DFT results

formula	space group	method	atomic volume [A^3/atom]	experiment
Cs₂NaAgBr₆	I4/mmm	HSEsol	33.8	-
Fe₂W₃O₁₂	Pm	r²SCAN+U	20.1	-
CsPaS₃	Pnma	r²SCAN+rVV10	31.1	-
Cd2B2O5	P-1	DFT-HSE06	11.8	volume 11.68 Å³/atom (293 K, diffraction)
MgNiTc₂O₆	R3	r²SCAN+U	10.5	-
CsFeS₂	I4̄2d	DFT-r2SCAN	28.8	CsFeS2 (Immm): volume 28.79 Å³/atom (diffraction)
BaNiSb₂	Pmma	DFT-r2SCAN	31.4	-
NiPd2F6	P312	r²SCAN+U	12.8	-
CrTiNbO6	P42nm	r²SCAN+U	10.7	-
vacancy-ordered double perovskite Cs2PdBr6	Fm-3m	DFT-r2SCAN	34.7	-
Na₃Li₄Cu₂Br₁₁	P1̄	DFT-r2SCAN	25.9	-
Li₄NiCo₃O₈	R3̄m	DFT-r2SCAN	8.0	-
MnNbWO₆	P4₂nm	DFT-PBE	11.4	-
WFe₂ Laves phase	-	DFT-PBE	12.2	-
Ba₅Te₃F₄	P4/mmm	r²SCAN+rVV10	28.3	-
Ca₃Rh₈B₆	Fmmm	DFT-PBE	13.6	volume 13.37 Å³/atom (diffraction)